{"compound": "ScAlIn", "space_group": "F-43m", "method": "PBEsol", "remark": "without LO-TO splitting", "ω_max(Γ) [cm⁻¹]": 303}
{"compound": "AlNbO4", "space_group": "P2/c", "method": "PBEsol", "remark": "without LO-TO splitting", "ω_max(Γ) [cm⁻¹]": 828}
{"compound": "TiMo2NbC4", "space_group": "Pmm2", "method": "MACE-MPA-0 (machine-learned potential)", "remark": "without LO-TO splitting", "ω_max(Γ) [cm⁻¹]": 614}
{"compound": "ZnBiS2Cl", "space_group": "C2/m", "method": "HSE06", "remark": "without LO-TO splitting", "ω_max(Γ) [cm⁻¹]": 326}
{"compound": "TiRh7", "space_group": "Fm-3m", "system": "biaxially strained by +3% in the (001) plane", "method": "r2SCAN", "remark": "without LO-TO splitting", "ω_max(Γ) [cm⁻¹]": 243}
{"compound": "PbBi2TiO6", "space_group": "R3", "system": "on the lattice of PbBi2ZrO6", "method": "r2SCAN", "remark": "without LO-TO splitting", "ω_max(Γ) [cm⁻¹]": 599}
{"compound": "Y3Ru2Au", "space_group": "P4/mmm", "system": "+3% uniaxial strain along [100]", "method": "PBEsol", "remark": "without LO-TO splitting", "ω_max(Γ) [cm⁻¹]": 217}
{"compound": "MnZn2CoSe4", "space_group": "P-42m", "system": "ε_[001] = +1.5%, uniaxial", "method": "r2SCAN", "remark": "without LO-TO splitting", "ω_max(Γ) [cm⁻¹]": 254}
{"compound": "N", "space_group": "P6_3/mmc", "system": "ε_[11-20] = +3%, uniaxial", "method": "rev-vdW-DF2", "remark": "without LO-TO splitting", "ω_max(Γ) [cm⁻¹]": 2367, "measured": "unstrained N2 (Pa-3): highest zone-centre phonon 2328 cm⁻¹ (Raman)"}
{"compound": "D022 VNi3", "space_group": "I4/mmm", "system": "+2.25% shear deformation between [100] and [001]", "method": "r2SCAN", "remark": "without LO-TO splitting", "ω_max(Γ) [cm⁻¹]": 279}
{"compound": "Cs2KAc3Te6", "space_group": "C2/m", "method": "r2SCAN+D3(BJ)", "remark": "without LO-TO splitting", "ω_max(Γ) [cm⁻¹]": 122}
{"compound": "RbHS", "space_group": "P2_1/m", "system": "biaxially strained by -1.5% in the (010) plane", "method": "r2SCAN", "remark": "without LO-TO splitting", "ω_max(Γ) [cm⁻¹]": 2659}
{"compound": "Ga5AlN2P4", "space_group": "P3m1", "system": "+0.8% biaxial strain in the (11-20) plane", "method": "PET-OMat-S+D3(BJ) (machine-learned potential)", "remark": "without LO-TO splitting", "ω_max(Γ) [cm⁻¹]": 596}
{"compound": "InAu2Sb", "space_group": "R-3m", "system": "+2.4% strain along [1-100], no Poisson relaxation", "method": "PBEsol", "remark": "without LO-TO splitting", "ω_max(Γ) [cm⁻¹]": 120}
{"compound": "Al3PAs2", "space_group": "I-4m2", "system": "biaxially strained by -0.8% in the (110) plane", "method": "PET-OMat-S+D3(BJ) (machine-learned potential)", "remark": "without LO-TO splitting", "ω_max(Γ) [cm⁻¹]": 435}
{"compound": "HfAlC2", "space_group": "P4/mmm", "system": "ε_[001] = +1.2%, uniaxial", "method": "PBEsol", "remark": "without LO-TO splitting", "ω_max(Γ) [cm⁻¹]": 628}
{"compound": "CdPdAu6", "space_group": "I4/mmm", "method": "PET-OMat-S (machine-learned potential)", "remark": "without LO-TO splitting", "ω_max(Γ) [cm⁻¹]": 146}
{"compound": "CdGa2Te4", "space_group": "R-3m", "method": "rVV10", "remark": "without LO-TO splitting", "ω_max(Γ) [cm⁻¹]": 222, "measured": "CdGa2Te4 (I-4): highest zone-centre phonon 234 cm⁻¹ (Raman scattering)"}
{"compound": "Pb5C4Ge", "space_group": "I-4m2", "system": "+0.5% biaxial strain in the (001) plane", "method": "r2SCAN", "remark": "without LO-TO splitting", "ω_max(Γ) [cm⁻¹]": 505}
{"compound": "MgZnGeO4", "space_group": "Imma", "method": "PBEsol", "remark": "without LO-TO splitting", "ω_max(Γ) [cm⁻¹]": 686}
{"compound": "SrSi2-type BaSi2", "system": "(111) in-plane biaxial strain of +2%, no out-of-plane cell relaxation", "method": "HSE06", "remark": "without LO-TO splitting", "ω_max(Γ) [cm⁻¹]": 348, "measured": "BaSi2 (orthorhombic, Pnma): highest zone-centre phonon 486 cm⁻¹ (film, Raman microscopy)"}
{"compound": "AlB2-type VB2", "system": "ε_[0001] = +1.5%, uniaxial", "method": "MACE-MPA-0 (machine-learned potential)", "remark": "without LO-TO splitting", "ω_max(Γ) [cm⁻¹]": 900}
{"compound": "CaNb2Pt2", "space_group": "I4/mmm", "method": "HSEsol", "remark": "without LO-TO splitting", "ω_max(Γ) [cm⁻¹]": 216}
{"compound": "cubic ZrC", "system": "+2% strain along [111], no Poisson relaxation", "method": "PBEsol", "remark": "without LO-TO splitting", "ω_max(Γ) [cm⁻¹]": 433, "measured": "unstrained ZrC (Fm-3m): zone-centre TO phonon 13 THz (zone-centre optical mode, TO and LO not distinguished)"}